According to hybrid DFT (HSE06), LiBe5NOF12 (P1) has a computed lowest direct bandgap of 4.64 eV.
At the r2SCAN+rVV10 level, wurtzite BeSe (P63mc) shows a computed lowest direct bandgap of 4.60 eV. As measured, BeSe (zincblende, F-43m) has a smallest direct gap of 5.5 eV (direct gap at zone centre).
According to hybrid DFT (HSE06), MgPd3O4 (Pm-3n) has a computed lowest direct bandgap of 0.40 eV, a calculated density of 7.45 g/cm3 and a decomposition energy (negative if stable) of 152 meV per atom.
At the hybrid DFT (HSE06) level, CsRb$_5$BaSi$_8$O$_{20}$ (P1) shows a computed lowest direct bandgap of 5.97 eV and a computed band gap with SOC of 5.92 eV.
At the hybrid DFT (HSE06) level, Ga2SnTe (I-42d) shows a computed lowest direct bandgap of 0.70 eV.
At the hybrid DFT (HSE06) level, BiIn$_2$S$_4$ (P4/nnc) shows a computed lowest direct bandgap of 2.95 eV.
At the hybrid DFT (HSE06) level, PbSn$_2$O$_6$ (P321) shows a computed lowest direct bandgap of 1.61 eV and a computed band gap with SOC of 1.59 eV.
At the hybrid DFT (HSE06) level, MnSiN$_2$ (manganese silicon nitride) (Pna2$_1$) shows a computed lowest direct bandgap of 4.35 eV.
According to hybrid DFT (HSE06), ZnBeGe$_2$N$_4$ (I$\bar{4}$) has a computed lowest direct bandgap of 3.83 eV.
At the r2SCAN+rVV10 level, MgTe$_9$ (C2) shows a computed lowest direct bandgap of 0.96 eV.
According to hybrid DFT (HSE06), CsCu$_3$O$_2$ (P$\bar{3}$m1) has a computed lowest direct bandgap of 2.93 eV.
At the r2SCAN+rVV10 level, ZnBe$_3$Se$_4$ (P6$_3$mc) shows a computed lowest direct bandgap of 3.19 eV.
According to r2SCANh, LuGaO$_3$ (P2$_1$/c) has a computed lowest direct bandgap of 4.77 eV, a calculated density of 7.32 g/cm3 and a decomposition energy (negative if stable) of 52 meV per atom. In the lab, LuGaO3 (phase not stated) shows a density of 8.8 g/cm³.
According to hybrid DFT (HSE06), HfZr$_7$O$_{12}$S$_4$ (P2$_1$) has a computed lowest direct bandgap of 2.05 eV.
At the hybrid DFT (HSE06) level, SnSe (tin monoselenide) (R$\bar{3}$m) shows a computed lowest direct bandgap of 0.83 eV and a calculated density of 5.08 g/cm3. In experiments on SnSe (Pnma), the density is 6.2 g/cm³. In experiments on SnSe (orthorhombic, Pnma), the smallest direct gap is 1.2 eV (300 K).
According to hybrid DFT (HSE06), Cu$_5$AgAl$_6$Si$_{11}$P$_{20}$Se$_4$ (P1) has a computed lowest direct bandgap of 2.07 eV.
According to hybrid DFT (HSE06), SrMgZnN$_2$ (P3) has a computed lowest direct bandgap of 2.15 eV.
According to r2SCANh, YMg5Al9C10 (P1) has a computed lowest direct bandgap of 2.47 eV, a computed band gap with SOC of 2.36 eV, a calculated density of 3.21 g/cm3 and a decomposition energy (negative if stable) of 40 meV per atom.
According to hybrid DFT (HSE06), β′-molybdenum(VI) oxide has a computed lowest direct bandgap of 2.83 eV and a computed band gap with SOC of 2.83 eV. When MoO3 (Pnma) is measured, the optical gap is 3.05 eV. When MoO3 (orthorhombic alpha-MoO3, Pnma) is measured, the smallest direct gap is 3.2 eV (nanostructure, diffuse reflectance spectroscopy).
At the hybrid DFT (HSE06) level, CsGaSCl$_2$ (Immm) shows a computed lowest direct bandgap of 4.66 eV, a computed band gap with SOC of 4.66 eV, a calculated density of 2.77 g/cm3 and a decomposition energy (negative if stable) of 17 meV per atom.
According to hybrid DFT (HSE06), Cs2TlGaTe4 (C2/c) has a computed lowest direct bandgap of 1.41 eV and a computed band gap with SOC of 1.23 eV.
At the hybrid DFT (HSE06) level, PbAs2O6 (P-31m) shows a computed lowest direct bandgap of 4.39 eV, a calculated density of 6.59 g/cm3 and a decomposition energy (negative if stable) of -62 meV per atom. Experiment gives it a density of 6.42 g/cm³ (288 K).
At the hybrid DFT (HSE06) level, Li$_3$LaBi$_2$Te$_2$O$_{12}$ (I4$_1$/acd) shows a computed lowest direct bandgap of 4.25 eV.
At the hybrid DFT (HSE06) level, CoB (cobalt monoboride) (F$\bar{4}$3m) shows a computed lowest direct bandgap of 0.74 eV.
At the hybrid DFT (HSE06) level, NaMo3Tc3Te3Se5 (P1) shows a computed lowest direct bandgap of 1.41 eV.
At the hybrid DFT (HSE06) level, Si2CS2 (I-4m2) shows a computed lowest direct bandgap of 2.03 eV, a calculated density of 2.36 g/cm3 and a decomposition energy (negative if stable) of 128 meV per atom.
According to r2SCANh, 1T-lithium vanadium disulfide has a computed lowest direct bandgap of 1.37 eV, a calculated density of 3.17 g/cm3 and a decomposition energy (negative if stable) of -46 meV per atom.
At the hybrid DFT (HSE06) level, Ga$_5$Al$_7$O$_{17}$ (Cm) shows a computed lowest direct bandgap of 4.39 eV.
According to hybrid DFT (HSE06), InGa$_3$As$_4$ (P$\bar{4}$3m) has a computed lowest direct bandgap of 0.92 eV. As measured, In0.25Ga0.75As (alloy, F-43m) has a band gap of 1.18 eV (film, strained on GaAs, optical measurement).
At the hybrid DFT (HSE06) level, (NO)(BF4) (P212121) shows a computed lowest direct bandgap of 5.10 eV.
According to hybrid DFT (HSE06), MgSb$_2$Se$_2$S$_2$ (C2/m) has a computed lowest direct bandgap of 2.11 eV and a computed band gap with SOC of 1.90 eV.
According to hybrid DFT (HSE06), Na$_2$CuAl$_3$Se$_6$ (C2/c) has a computed lowest direct bandgap of 3.09 eV.